Calculated properties

When Co (Im-3m) is measured, the ordered moment is 1.7 μB (film, for Co). With PBEsol, we obtain for bcc cobalt an electronic DOS in a window of about ±0.2 eV centered on the Fermi energy of 1.499 states/eV per atom, a mean Fermi speed of 3.168 10⁵ m/s, a spin polarization near EF of -81.00 %, a largest atomic spin magnetic moment of 1.818 μB and an energy relative to hcp of 113.7 meV atom⁻¹.
With LDA, we obtain for tetragonal Cs3CoBr5 in #140 a largest atomic spin magnetic moment of 2.393 μB.
With TPSS, we obtain for rhombohedral Hf3Zr2CN4 in #160 a calculated band gap of 0.00 eV.
With rigid-ion Morse (force field), we obtain for orthorhombic ZrSi2O6 in #21 ((001) in-plane biaxial strain of +1.2%) an E_strained − E_unstrained of 1.321 meV atom⁻¹ and a mean in-plane normal stress in the tension-positive convention of 0.992 GPa.
Calculations on trigonal AgAuCu2Sn4 in #156 with SevenNet-l3i5 (machine-learned potential) yield a bulk modulus of 68 GPa.
Calculations on Ga2AsSb in P3m1 with PBEsol yield a lowest ω_opt(Γ) (< 0 if imaginary) of 40.33 cm^-1.
Calculations on hexagonal MoP (molybdenum phosphide) in #194 with MACE-MPA-0 (machine-learned potential) yield a formation enthalpy of -0.63 eV per atom.
Calculations on rhombohedral CsLiTaNbO6 in #160 with revTPSS (remark: doubtful: it includes the strain energy of another functional's geometry) yield a formation enthalpy of -2.41 eV per atom.
With PBEsol, we obtain for a two-dimensional structure of SnO (tin monoxide) (in-plane uniaxial ε = +4%, ⊥ shortest lattice translation) (remark: doubtful) a unit-cell edge length b of 3.921 Å.
Calculations on Hf3Zr3N4O6 in Cm (+2% uniaxial strain along [010]) with PBE yield an E_strained − E_unstrained of 3.748 meV atom⁻¹ and a uniaxial normal stress (compression negative) of 4.343 GPa.
With PBE, we obtain for RuCoPdNi in Pmmm (-1.5% biaxial strain in the (001) plane) a magnetic moment per atom of 1.00 μ_B/atom.
With optB86b-vdW, we obtain for cubic VFeIrGe in #216 (remark: not the ground state) a magnetic moment per atom of 0.48 μ_B/atom.
Calculations on cubic GeHf5N8 in #216 with LDA (remark: doubtful) yield a direction-averaged optical dielectric constant of 9.406 and a static refractive index n(0) averaged over directions of 3.067.
Calculations on hexagonal K3Cl2I in #187 (at 2 gigapascals) with PBEsol yield an electron effective mass of 0.41 m0.
With r2SCAN, we obtain for orthorhombic Tl6SiGeF14 in #65 ((100) in-plane biaxial strain of +1.2%) an E_strained − E_unstrained of 0.514 meV atom⁻¹ and a mean in-plane normal stress in the tension-positive convention of 0.783 GPa.
Calculations on LiMoP2O8 in P21/c with WC yield a largest atomic spin magnetic moment of 0.799 μB.
With PET-OMat-S (machine-learned potential), we obtain for CeCu3GaAl in P2/m a volume of 16.3 Å3/atom.
With r2SCAN, we obtain for trigonal InGa2P2Sb in #156 a volume of 24.8 Å3/atom.
In the lab, unstrained SiC (3C, F-43m) shows a smallest direct gap of 6.0 eV (298 K). Calculations on 4H-silicon carbide ((0001) in-plane biaxial strain of +3%) with GW (G0W0 from PBEsol) yield a calculated lowest direct bandgap of 4.106 eV.
As measured, K2S3 (Cmc21) has a volume of 27.08 Å³/atom (diffraction). With r²SCAN+D3(BJ)-ATM, we obtain for orthorhombic K2S3 (potassium trisulfide) in #36 a volume of 26.5 Å3/atom.
With PBE, we obtain for wurtzite magnesium telluride an elastic stiffness coefficient c33 of 55.96 GPa, an elastic stiffness coefficient c44 of 10.65 GPa, a Poisson's ratio (Hill) of 0.342, a longitudinal wave velocity of the polycrystalline aggregate of 3.707 km/s, an aggregate shear-wave velocity VS of 1.817 km/s and a ΘD (elastic) of 186.7 K.
With LDA+SOC, we obtain for B2NSb in P-6m2 a formation enthalpy of 1.55 eV per atom.
Calculations on cubic NaSbF6 (sodium hexafluoroantimonate) in #225 (+0.8% [110] uniaxial strain) with PBEsol yield a ρ of 2.866 g/cm^3, a mean nearest-neighbour (NN) spacing of 1.958 Å, a shortest F–X distance (X in the first shell) of 1.909 Å, a maximum distance from F to its first-shell neighbors of 1.909 Å and an average transverse strain of -0.309 %.
With HSE06@PBE, we obtain for hexagonal Sr3PBi in #187 a calculated lowest direct bandgap of 0.541 eV.
With r2SCAN, we obtain for monoclinic ZrNbO4 in #11 (at 6 gigapascals) a unit cell dimension a of 6.137 Å, a unit-cell edge length b of 3.540 Å, a lattice parameter c of 6.268 Å, a ρ of 6.451 g/cm^3, a mean nearest-neighbour (NN) spacing of 2.040 Å and an average of the 8 shortest interatomic distances from the Nb site of 2.169 Å.
Calculations on monoclinic Ba2CaB2O6 in #12 ((001) in-plane biaxial strain of -3%) with HSEsol yield a calculated lowest direct bandgap of 5.728 eV.
Calculations on tetragonal HfMoC2O8 in #119 (at 1.5 gigapascals) with PBEsol yield a unit cell dimension a of 6.371 Å, a lattice parameter c of 5.326 Å, a ρ of 6.552 g/cm^3, a mean nearest-neighbour (NN) spacing of 1.505 Å and an average of the 8 shortest interatomic distances from the Mo site of 2.106 Å.
With SevenNet-l3i5+D3(BJ) (machine-learned potential), we obtain for tetragonal ScGaAl2N4 in #111 a volume of 11.6 Å3/atom.
Experimentally, BN (F-43m) has a volume of 5.91 Å³/atom (diffraction). With PET-OMAD-S (machine-learned potential), we obtain for cubic BN (boron nitride) in #216 a volume of 5.9 Å3/atom.
Calculations on orthorhombic PtFeBO4 in #62 with PBE+U yield a formation enthalpy of -1.71 eV per atom.
Calculations on orthorhombic KNaNiF4 in #42 ((110)-plane biaxial strain: +2%, cell clamped out of plane) with r2SCAN yield a mean nearest-neighbour (NN) spacing of 2.141 Å, a shortest K–X distance (X in the first shell) of 2.501 Å and a maximum distance from K to its first-shell neighbors of 2.848 Å.
Calculations on SnGeO4 in P-421m with PBE yield a calculated lowest direct bandgap of 1.057 eV.